## HfTa2Mo2C5 (C2/m), +1.5% shear strain between [100] and [010]
GGA-PBE results
density of electronic states g(E) within roughly 0.2 eV on either side of the Fermi level: 0.303 states/eV per atom
E_strain: 1.908 meV atom⁻¹
shear stress component: 3.662 GPa

## TaNbC (P3m1), P3m1 order with 40% unlike pairs
MACE-MPA-0 (machine-learned potential) results
formation enthalpy: -0.58 eV/atom

## Sr2AlTaO6 (P4/mmm), at 2 GPa
GGA-PBEsol results
volume: 11.9 A^3/atom

## Zn4TeO7 (F-43m)
MACE-MPA-0 (machine-learned potential) results
formation enthalpy: -1.36 eV/atom

## GeTiO4 (P-421m), -1.6% biaxial strain in the (001) plane
GGA-PBE results
out-of-plane strain ε⊥ for the (001) orientation: 1.143 %

## Al2Cu (Immm)
MACE-MPA-0 (machine-learned potential) results
formation enthalpy: -0.06 eV/atom
observed: Al2Cu (I4/mcm): formation enthalpy -9.75 kcal/mol (298 K)

## RbO3Cl (R3m), +1.6% uniaxial strain along [1-100]
PBE0 results
calculated direct band gap: 7.749 eV

## WS2 (P63/mmc), on the lattice of WSe2
r2SCAN+rVV10 results
remark: without LO-TO splitting
top zone-centre optical mode: 414 cm^-1
observed: WS2 (P63/mmc): highest zone-centre phonon 438 cm⁻¹ (at 300 K, by infrared reflectance, on a pressed pellet)